Computed values

trigonal Ga2SeS [P-3m1, trigonal], two-dimensional crystal, 4L by r²SCAN+rVV10 => calculated lowest direct bandgap 1.918 eV
tetragonal InAlP2 [P-4m2, tetragonal], (100) face, 14.0 Å slab by HSE06@PBE => calculated lowest direct bandgap 2.186 eV [expt.: Al0.5In0.5P (alloy, F-43m): smallest direct gap = 2.69 eV (film, 5 K)]
trigonal GaAlN2 [P3m1, trigonal], (11-20) face, 4.7 Å slab by HSE06@PBE => calculated lowest direct bandgap 2.841 eV
wurtzite MgO [P63mc], (10-10) surface, 8.6 Å film by HSE06 => calculated lowest direct bandgap 4.484 eV [expt.: bulk MgO (Fm-3m): band gap = 7.67 eV (ground-state structure, not zinc-blende)]
gamma-lithium metaborate, (110) face, 6.0 Å slab by PW91 => calculated lowest direct bandgap 5.609 eV [expt.: bulk LiBO2 (P21/c): optical gap = 7.56 eV (vacuum-UV transmission cutoff)]
cubic lithium zinc phosphide (LiZnP) [F-43m, cubic] by PBE0@PBE => calculated lowest direct bandgap 3.041 eV
tetragonal InGa4As5 [I-4, tetragonal], (100) face, 18.2 Å slab by LDA => calculated lowest direct bandgap 0.882 eV [expt.: Ga0.8In0.2As (alloy, F-43m): band gap = 1.13 eV (film, 300 K, direct, epitaxial single crystal on (100) GaAs, n = 1e17 to 1e18 cm-3, electroreflectance)]
orthorhombic strontium dichloride (SrCl2) [Pnnm, orthorhombic], (100) face, 13.2 Å slab by HSE06@PBE => calculated lowest direct bandgap 6.385 eV [expt.: bulk SrCl2 (Fm-3m): band gap = 7.5 eV (Cl K and L2)]
2H-SiC [P63mc], (10-10) surface, 13.3 Å film, hydrogen-capped by HSE06@PBE => calculated lowest direct bandgap 3.976 eV [expt.: bulk SiC (cubic, F-43m): smallest direct gap = 6.0 eV (300 K)]
orthorhombic La4N2S3 [Pnnm, orthorhombic], (100) face, 10.2 Å slab by PBE => calculated lowest direct bandgap 1.363 eV
diamond (carbon), (111) face, hydrogen-terminated film, 8.2 Å thick by rSCAN => calculated lowest direct bandgap 3.151 eV [expt.: bulk C (diamond, Fd-3m): smallest direct gap = 7.3 eV (Γ25'v to Γ15c)]
wurtzite cadmium monosulfide [P63mc, hexagonal], (10-10) face, 10.7 Å slab by r2SCAN => calculated lowest direct bandgap 1.866 eV [expt.: bulk CdS (P63mc): band gap = 2.4 eV (bulk)]
rhombohedral InGaNSb [R3m, rhombohedral], (11-20) face, 3.9 Å slab by PBE => calculated lowest direct bandgap 1.723 eV
trigonal tellurium, (0001) face, 6.0 Å slab by HSE06@PBE => calculated lowest direct bandgap 1.183 eV [expt.: bulk Te (P3121): band gap = 0.33 eV]
CdHgZn3S5 [R3m], (11-20) surface, 7.8 Å film by PBEsol => calculated lowest direct bandgap 1.790 eV
monoclinic WMoO4 [Cm, monoclinic], two-dimensional crystal, 2L by PBE => calculated lowest direct bandgap 1.568 eV
tetragonal InAlN2 [I-42d, tetragonal], (110) face, 8.3 Å slab by PBE0@PBE => calculated lowest direct bandgap 2.817 eV [expt.: Al0.5In0.5N (alloy, wurtzite, P63mc): optical gap = 2.56 eV (film, sputtered on sapphire, degenerate n-type 10^20-10^21 cm-3, Burstein-Moss shifted)]
phenacite-type trigermanium tetranitride, (0001) face, 4.6 Å slab by HSE06@PBE => calculated lowest direct bandgap 1.597 eV
rhombohedral InGaSSe [R3m, rhombohedral], two-dimensional crystal, 1L nanosheet by PBE0@PBE => calculated lowest direct bandgap 2.941 eV
WMoS4 [Pmma] by PBE0@PBE => calculated lowest direct bandgap 2.648 eV [expt.: WMoS4 (alloy, P63/mmc): smallest direct gap = 1.85 eV (photoluminescence)]
HfSSe [P21/m] by PBE+rVV10L => calculated lowest direct bandgap 0.868 eV
alpha-MgCl2 [R-3m], sheet, 2 layers by PBEsol+D3 => calculated lowest direct bandgap 6.007 eV [expt.: bulk MgCl2 (R-3m): band gap = 9.2 eV]
rhombohedral cadmium dichloride (CdCl2) [R-3m, rhombohedral], two-dimensional crystal, 1L nanosheet by HSE06@PBE => calculated lowest direct bandgap 5.309 eV [expt.: bulk CdCl2 (R-3m): band gap = 6.4 eV (single crystal, near-normal-incidence reflectance)]
monoclinic Bi2Sb2S3Te3 [Cm, monoclinic], two-dimensional crystal, 1L nanosheet by HSE06 => calculated lowest direct bandgap 1.544 eV
tetragonal hafnium zirconate (HfZrO4) [I41/a, tetragonal], (110) face, 5.4 Å slab by PBEsol => calculated lowest direct bandgap 2.871 eV
NaBiS2, (11-20) film, about 8 Å thick ({110} on the underlying cubic axes), with Y for the outermost Bi by HSE06 => calculated lowest direct bandgap 3.568 eV
monoclinic GaAlAs2 [Cm, monoclinic] by HSE06@PBE => calculated lowest direct bandgap 1.887 eV
Pb3S2Se [P-3m1], (10-10) surface, 3.7 Å film by TPSS => calculated lowest direct bandgap 0.891 eV
SiO2, (110) film, about 12 Å thick, with Se for the outermost O by PBE0@PBE => calculated lowest direct bandgap 4.593 eV
monoclinic Sc3InN4 [C2/m, monoclinic] by PBEsol => calculated lowest direct bandgap 1.391 eV
SrSnS2 [P21/c], (010) surface, 17.5 Å film by HSE06@PBE => calculated lowest direct bandgap 2.213 eV
rhombohedral InAlS3 [R3c, rhombohedral], (11-20) face, 12.6 Å slab by PBE0@PBE => calculated lowest direct bandgap 2.729 eV